Simulation summary

O4 Sn1 W1 in Pnna, no. 52, +2.25% biaxial strain in (100), no Poisson relaxation by DFT (r2SCAN) (remark: without LO-TO splitting) -> maximum zone-center phonon frequency (no LO-TO splitting) 965 cm-1 [expt.: unstrained O4 Sn1 W1 (Pnna): highest zone-centre phonon 778 cm⁻¹ (powder, micro-Raman spectroscopy)]
TaSn3S5Se3 in Pm, on the lattice of VSn3S5Se3 by rVV10 (remark: without LO-TO splitting) -> maximum zone-center phonon frequency (no LO-TO splitting) 346 cm-1
Bi1 In4 P1 Sb2 in Amm2, no. 38 by DFT (r2SCAN) (remark: without LO-TO splitting) -> maximum zone-center phonon frequency (no LO-TO splitting) 273 cm-1
Cs2CaCd2S4 in C2/m by DFT (PBEsol) (remark: without LO-TO splitting) -> maximum zone-center phonon frequency (no LO-TO splitting) 293 cm-1
Ge2 Pb1 Sn1 Te6 in P312, no. 149, biaxially strained by +1% in the (0001) plane by r2SCAN+rVV10 (remark: without LO-TO splitting) -> maximum zone-center phonon frequency (no LO-TO splitting) 272 cm-1
zinc-blende SiGe in F-43m by DFT (PBEsol) (remark: without LO-TO splitting) -> maximum zone-center phonon frequency (no LO-TO splitting) 406 cm-1 [expt.: Si0.5Ge0.5 (diamond-type random alloy, Fd-3m): highest zone-centre phonon 490 cm⁻¹ (film, 300 K, Raman scattering)]
Be5 S4 Te1 in I4̄m2, no. 119 by DFT (PBEsol) (remark: without LO-TO splitting) -> maximum zone-center phonon frequency (no LO-TO splitting) 629 cm-1
Ge1 Se4 Sn1 in C2, no. 5 by DFT (PBEsol) (remark: without LO-TO splitting) -> maximum zone-center phonon frequency (no LO-TO splitting) 278 cm-1
Nb1 V1 W1 in I4mm, no. 107 by hybrid DFT (HSE06) (remark: without LO-TO splitting) -> maximum zone-center phonon frequency (no LO-TO splitting) 273 cm-1
Na3 Sb1 Se4 in I4̄2m, no. 121 by DFT (PBEsol) (remark: without LO-TO splitting) -> maximum zone-center phonon frequency (no LO-TO splitting) 247 cm-1
InBiSb2Se2Te4 in Pm by rVV10 (remark: without LO-TO splitting) -> maximum zone-center phonon frequency (no LO-TO splitting) 160 cm-1
ilmenite-type MgGeO₃, biaxially strained by +3% in the (101̄0) plane by hybrid DFT (HSE06) (remark: without LO-TO splitting) -> maximum zone-center phonon frequency (no LO-TO splitting) 700 cm-1 [expt.: unstrained MgGeO3 (R-3): highest zone-centre phonon 719 cm⁻¹ (powder, 293 K, Raman spectroscopy)]
B20 RuGe in P2₁3, no. 198 by PET-OMat-S (machine-learned potential) (remark: without LO-TO splitting) -> maximum zone-center phonon frequency (no LO-TO splitting) 287 cm-1
Ir5 V3 in Amm2, no. 38 by MACE-MPA-0 (machine-learned potential) (remark: without LO-TO splitting) -> maximum zone-center phonon frequency (no LO-TO splitting) 217 cm-1
Au2 Ca1 Ga3 in P6/mmm, no. 191 by hybrid DFT (HSE06) (remark: without LO-TO splitting) -> maximum zone-center phonon frequency (no LO-TO splitting) 230 cm-1
Cd1 K2 Se4 Si1 in I4̄2m, no. 121 by DFT (PBEsol) (remark: without LO-TO splitting) -> maximum zone-center phonon frequency (no LO-TO splitting) 395 cm-1